Calculated properties

Crystal  Symmetry  System  Functional  Remark  Result  experimental value
Sc2MnFeO6  R3  -  PET-OMat-S (machine-learned potential)  not the ground state  lowest optical phonon at the zone centre (negative if imaginary) -520.8 cm⁻¹  -
ZrMoN₂  P3̄m1  P3̄m1-type order, 25% pairs of dissimilar atoms  optB88-vdW  -  density of states within about 0.4 eV of the Fermi level 0.363 states/eV per atom  -
wurtzite ZnO  P63mc  -2.4% biaxial strain in the (0001) plane  GGA-PBEsol  without LO-TO splitting  highest zone-center phonon 557 cm-1  ZnO (P63mc): highest zone-centre phonon = 552 cm⁻¹ (the silent B1 mode, at 10 K, by inelastic neutron scattering, on a single crystal)
CuAgCl2  P4/mmm  -  GGA-PBEsol  without LO-TO splitting  highest zone-center phonon 231 cm-1  -
VNbCN  P3m1  +1.5% biaxial strain parallel to (112̄0)  GGA-PBE  -  volume 10.1 Å³/atom  -
CeHf3Si4  Pm  -1% uniaxial strain along [100]  r²SCAN  doubtful  density of states within about 0.2 eV of the Fermi level 0.563 states/eV per atom  -
Sn₂N  I4₁/amd  -  MACE-MPA-0 (machine-learned potential)  doubtful: it relaxed to a cell whose proportions differ from the given one's by over 8%; without LO-TO splitting  highest zone-center phonon 414 cm-1  -
Sn5Si7  P3m1  -0.8% biaxial strain in the (10-10) plane  GGA-PBE  -  lattice constant c 20.64 Å; density 4.161 g/cm³; mean distance to the nearest neighbour 2.497 Å; shortest distance from Sn to its first shell of neighbours 2.584 Å; longest distance from Sn to its first shell of neighbours 2.849 Å; strain normal to the (10-10) plane 0.738 %  -
Cd₂HgS₂Se  P3m1  -  GGA-PBE  -  formation energy -0.46 eV/atom  -
Ti₃LaB  Pm3̄m  -  MACE-MPA-0 (machine-learned potential)  -  bulk modulus 62 GPa  -
ordered Hf₀.₅Zr₀.₅Ni₃  P6̄m2  +2% strain applied along the [112̄0] axis  GGA-PBE  -  lattice constant a 5.297 Å; lattice constant c 4.280 Å; density 9.799 g/cm³; mean distance to the nearest neighbour 2.530 Å; shortest distance from Ni to its first shell of neighbours 2.485 Å; longest distance from Ni to its first shell of neighbours 2.898 Å  -
Ru₆AgNi  P6̄m2  -  LDA  -  density of states within about 0.2 eV of the Fermi level 1.529 states/eV per atom  -
CdHgZnSe3  Imm2  -2.25% uniaxial strain along [100], other dimensions held  GGA-PBEsol  -  energy relative to the unstrained cell 3.826 meV/atom; uniaxial stress, positive in tension -1.969 GPa  -
FeCl₂  C2/m  -  optB86b-vdW  not the ground state  calculated band gap 0.00 eV  -
α-Hg₂MoO₄  -  -  GLLB-SC  -  hole mass (harmonic mean over directions) 0.658 m_e  -
In₃Ga₃Al₂N₈  Cm  -3% biaxial strain parallel to (100)  GGA-PBE  -  calculated smallest direct gap 0.672 eV  -